Simulation summary

Compound & Space group & Case & Functional & Remark & Result & lab value \\
\hline
Be2Zn3S4Se & R3m, No. 160 & +1.6% uniaxial strain along [11-20] & r2SCAN & - & directionally averaged hole effective mass (harmonic mean) 0.535 m0 & - \\
WMoSi4 & P2, No. 3 & - & HSE03 & - & calculated band-gap energy 0.25 eV & - \\
In3Al2PSb4 & R3m, No. 160 & - & MACE-MPA-0 (machine-learned potential) & - & average volume per atom 31.4 Å³ per atom & - \\
Sc2TaNbO8 & C2, No. 5 & on the lattice of Y2TaNbO8 & PBE & - & me* 1.77 m0 & - \\
Cu3Au-type PtNi3 & - & on the lattice of PtCu3 & PBEsol & - & average distance from each atom to its closest neighbor 2.594 Å; mean distance between the nickel site and the 12 closest atoms 2.594 Å & - \\
wurtzite CdTe & P63mc & - & RPBE+D3 & without LO-TO splitting & highest-frequency Γ mode without LO–TO splitting 137 cm⁻¹ & CdTe (F-43m): highest zone-centre phonon 141 cm⁻¹ (Raman scattering) \\
3R-WS2 & R3m, No. 160 & -4.5% biaxial strain in the (0001) plane & PBE0@PBE & - & calculated band-gap energy 2.19 eV & unstrained WS2 (3R, R3m): optical gap 2.07 eV \\
CaPbTe2 & P4/mmm, No. 123 & - & PBE & - & C33 94.66 GPa; C44 13.51 GPa; VRH Poisson's ratio 0.256; polycrystalline longitudinal sound velocity 3.341 km/s; polycrystalline shear wave velocity 1.913 km/s; θD from the mean sound velocity 194.9 K & - \\
GeSi3O8 & Pmmm & - & rigid-ion Morse (force field) & - & average volume per atom 8.6 Å³ per atom & - \\
Sc3AlO6 & Cm & -0.8% uniaxial strain along [010] & PBE & - & directionally averaged hole effective mass (harmonic mean) 2.507 m0; E_strained − E_unstrained 0.693 meV/atom; uniaxial stress (tension positive) -2.155 GPa & - \\
GeScInSe4 & I-4m2, No. 119 & - & PBEsol & - & density of states N(E) averaged over approximately EF ± 0.2 eV 0.219 states/eV per atom & - \\
InTe & P6_3/mmc, No. 194 & - & PBE+D3(BJ) & doubtful: the gap is so narrow that the bands may be inverted & directionally averaged hole effective mass (harmonic mean) 0.107 m0 & InTe (tetragonal, I4/mcm): hole mass 0.26 m_e \\
wurtzite ZnS & - & +1.5% biaxial strain in the (10-10) plane & GW (G0W0@PBE) & - & calculated smallest valence-to-conduction band gap at the same k-point 3.209 eV & unstrained ZnS (2H, P63mc): band gap 3.91 eV (2 K, gap at Gamma) \\
MoReS4 & Pm & +0.5% uniaxial strain along [100] & LDA & - & calculated band-gap energy 0.00 eV & - \\
Sn5MgO6 & P4mm & -0.8% biaxial strain in the (001) plane & PET-OMat-S+D3(BJ) (machine-learned potential) & - & average volume per atom 16.8 Å³ per atom & - \\
MgVAsO6 & Cm & - & revTPSS & - & calculated band-gap energy 2.35 eV & - \\